Simulation summary

As measured, LiNbO3 (R3c) has a volume of 10.61 Å³/atom (293 K, diffraction). Within GGA-PBEsol, ferroelectric lithium niobate is found to have a mean atomic volume of 11 Å³/atom.

HfZrGe2 in Pmmn was studied in GGA-PBE, where its mean atomic volume equals 19 Å³/atom.

As measured, ZrC (Fm-3m) has a volume of 12.98 Å³/atom (298 K, diffraction). cubic zirconium carbide was studied in GGA-PBE, where its mean atomic volume equals 13 Å³/atom.

CoCdAs in P4/nmm, no. 129 was studied in GGA-PBEsol, where its mean atomic volume equals 16 Å³/atom.

Experimentally, HgS (F-43m) has a volume of 25.05 Å³/atom (diffraction). zinc-blende mercury sulfide was studied in GGA-PBEsol, where its mean atomic volume equals 25 Å³/atom.

Experimentally, SrNbO3 (Pnma) has a volume of 13.07 Å³/atom (diffraction). cubic perovskite SrNbO3 in Pm-3m, no. 221 was studied in r²SCAN, where its mean atomic volume equals 13 Å³/atom.

Within r2SCAN+D3(BJ), ordered Sb2Se0.5Te2.5 in P2/m, no. 10 is found to have a mean atomic volume of 32 Å³/atom.

NbMo2 in P-3m1 was studied in LDA, where its mean atomic volume equals 16 Å³/atom.

MoTeSe in C2/m, no. 12 was studied in r2SCAN+D3(BJ), where its mean atomic volume equals 23 Å³/atom.

TaNbW2O8 in Cmm2, no. 35 was studied in r²SCAN, where its mean atomic volume equals 12 Å³/atom.

Within GGA-PBEsol, ordered ZnTe0.75Se0.25 in Amm2, no. 38 is found to have a mean atomic volume of 27 Å³/atom.

In experiments on TaC (Fm-3m), the volume is 11.04 Å³/atom (diffraction). Within r2SCAN+D3(BJ), rock-salt tantalum carbide is found to have a mean atomic volume of 11 Å³/atom.

HfZrCu2Si4 in P4mm, no. 99 was studied in PET-MAD-S 1.6 (machine-learned potential), where its mean atomic volume equals 15 Å³/atom.

Within GGA-PBEsol, SnGe in R-3m is found to have a mean atomic volume of 29 Å³/atom.

Within r²SCAN, cubic YSn3 is found to have a mean atomic volume of 26 Å³/atom.

Within MACE-MPA-0 (machine-learned potential), Mg2HfGeO6 in Cm, no. 8 (remark: doubtful: it relaxed to a cell whose proportions differ from the given one's by over 8%) is found to have a mean atomic volume of 12 Å³/atom.

Within PBE+D3(BJ), MoSTe in Cm is found to have a mean atomic volume of 21 Å³/atom.

BeSiP2 in R3m, no. 160 was studied in vdW-DF-cx, where its mean atomic volume equals 17 Å³/atom.

MgMn6SnGe5 in P-6m2 was studied in GGA-PBEsol, where its mean atomic volume equals 14 Å³/atom.

Within GGA-PBE, HgZn7Se7S in Pm, no. 6 is found to have a mean atomic volume of 24 Å³/atom.

Experimentally, Ir2P (Fm-3m) has a volume of 14.19 Å³/atom (diffraction). Ir2P in Fm-3m was studied in GGA-PBE, where its mean atomic volume equals 15 Å³/atom.

ordered FeGe0.5Si0.5 in P21, no. 4 was studied in GGA-PBE, where its mean atomic volume equals 12 Å³/atom.

Within GGA-PBEsol, Zr4Co2FeNiIn2 in Amm2, no. 38 is found to have a mean atomic volume of 17 Å³/atom.

Cd2Ca2AsPCl2 in Pmm2, no. 25 was studied in GGA-PBE, where its mean atomic volume equals 29 Å³/atom.